Simulation summary

Q: What does PBEsol give for Li2MnO2 (P-3m1) (+0.5% uniaxial strain along [0001])?
A: The mean transverse strain is -0.124 %.

Task: estimate the RPBE result for K2ClBr (P4/mmm) (at 1.5 GPa).
Answer: mean electron effective mass 0.45 electron masses

Task: estimate the PET-MAD-S 1.6+D3(BJ) (machine-learned potential) result for Sc4InN5 (R-3m) (biaxially strained by +1.6% in the (0001) plane).
Answer: volume 11.7 Å³ per atom

Task: estimate the PBE result for PbSn (P2/c).
Answer: density of states within about 0.2 eV of the Fermi level 0.641 states/eV per atom and mean Fermi velocity 8.747 10⁵ m/s

Task: estimate the PBEsol result for Pb2SnHgTe4 (P4mm).
Answer: volume 31.3 Å³ per atom

Q: What does HSE06@PBE give for wurtzite AlAs (P63mc) (on the lattice of GaAs)?
A: The calculated band gap is 2.37 eV.
When unstrained AlAs (F-43m) is measured, the band gap is 2.16 eV.

Q: What does WC give for SnAl2 (Immm) (at 4 GPa)?
A: The density of states within about 0.2 eV of the Fermi level is 0.431 states/eV per atom and the mean Fermi velocity is 14.44 10⁵ m/s.

Task: estimate the PET-OMat-S (machine-learned potential) result for TiVMoN3 (P3m1).
Answer: lowest optical phonon at the zone centre (negative if imaginary) 116.7 cm⁻¹

Task: estimate the PBE result for Al2S3 (R-3c) (-1.5% biaxial strain in the (0001) plane).
Answer: energy relative to the unstrained cell 5.430 meV/atom and mean in-plane stress, positive in tension -3.318 GPa

Task: estimate the MACE-MPA-0 (machine-learned potential) result for CdZn2O3 (P6_3mc).
Answer: bulk modulus 111 GPa

Task: estimate the MACE-MPA-0 (machine-learned potential) result for Ni3AuSn2 (P-3m1).
Answer: elastic constant C44 25.02 GPa, Poisson's ratio (Hill average) 0.393, longitudinal speed of sound in a polycrystal 4.003 km/s, transverse speed of sound in a polycrystal 1.678 km/s and elastic Debye temperature 228.3 K

Task: estimate the CHGNet 0.3.0 (machine-learned potential) result for InY2AlN4 (P3m1).
Answer: volume 16.0 Å³ per atom

Q: What does r2SCAN+D3(BJ) give for bcc tantalum?
A: The bulk modulus is 208 GPa.
Experiment gives Ta (Im-3m) a bulk modulus of 190 GPa (adiabatic).

Q: What does PBE give for SrCdZnAs2 (P3m1) (biaxially strained by +3% in the (0001) plane)?
A: The lowest optical phonon at the zone centre (negative if imaginary) is 57.89 cm⁻¹.

Q: What does PBE give for LaMnAu2 (P4/mmm) (biaxially strained by +2% in the (001) plane)?
A: The net magnetic moment is 1.02 μB per atom.

Task: estimate the PET-OMAD-S+D3(BJ) (machine-learned potential) result for HgZnS2 (P3m1) (biaxially strained by +1% in the (10-10) plane).
Answer: energy relative to the unstrained cell 1.333 meV/atom and mean in-plane stress, positive in tension 1.009 GPa

Q: What does rev-vdW-DF2 give for W3MoS2Se6 (P3m1) (+2.4% uniaxial strain along [11-20])?
A: The hole mass (harmonic mean over directions) is 0.887 m_e.

Task: estimate the rev-vdW-DF2 result for Al3As2Sb (Imm2).
Answer: shear modulus (Hill average) 36.08 GPa, Young's modulus (Hill average) 90.21 GPa, Poisson's ratio (Hill average) 0.250, Vickers hardness (empirical estimate) 5.448 GPa and longitudinal speed of sound in a polycrystal 5.330 km/s

Task: estimate the r2SCAN+D4 result for InGaSe3 (C2/m) (remark: doubtful: it includes the strain energy of another functional's geometry).
Answer: formation energy -0.54 eV per atom

Q: What does LDA give for 8H-zinc sulfide?
A: The mean electron effective mass is 0.17 electron masses.
In the lab, ZnS (phase not stated) shows an electron mass of 0.27 m_e.

Q: What does rev-vdW-DF2 give for Ta2W2Se5Te3 (P3m1) (+4.5% biaxial strain in the (0001) plane)?
A: The calculated band gap is 0.00 eV.

Q: What does PBE give for L12 Ni3Fe (Pm-3m)?
A: The net magnetic moment is 1.20 μB per atom.
Experimentally, Ni3Fe (Pm-3m) has a saturation moment per atom of 1.183 μB (magnetic induction).

Q: What does LCBOP (force field) give for lonsdaleite (carbon) (P6_3/mmc)?
A: The volume is 5.7 Å³ per atom.
In the lab, it shows a volume of 5.66 Å³/atom (diffraction).

Task: estimate the PBEsol result for ZrSi3O8 (P-4m2).
Answer: mean electron effective mass 0.73 electron masses

Q: What does TASK give for NaMnAs (P4/nmm) (-1.2% biaxial strain in the (110) plane)?
A: The net magnetic moment is 0.00 μB per atom.

Task: estimate the PBEsol result for Y2Sc2InGa2N7 (Imm2) (biaxially strained by +2% in the (010) plane).
Answer: calculated band gap 0.93 eV

Task: estimate the PBE result for Li2TaSbO6 (R3).
Answer: calculated band gap 3.05 eV

Q: What does PET-OMat-S (machine-learned potential) give for Zn5Ge (R32) (remark: doubtful: it relaxed to a cell whose proportions differ from the given one's by over 8%; without LO-TO splitting)?
A: The highest zone-center phonon frequency is 170 cm⁻¹.

Q: What does HSE06 give for Sc2GaAlO6 (P-6m2)?
A: The calculated smallest direct gap is 5.160 eV.

Q: What does LDA give for Al3B4N7 (Cm) (at 6 GPa)?
A: The mean electron effective mass is 0.56 electron masses.

Task: estimate the SevenNet-l3i5 (machine-learned potential) result for YSc4Al2N7 (I4mm) (biaxially strained by -1.6% in the (100) plane).
Answer: volume 11.1 Å³ per atom

Q: What does SCAN give for CaFe2OS2 (Pmmn) (remark: doubtful: it includes the strain energy of another functional's geometry)?
A: The formation energy is -1.44 eV per atom.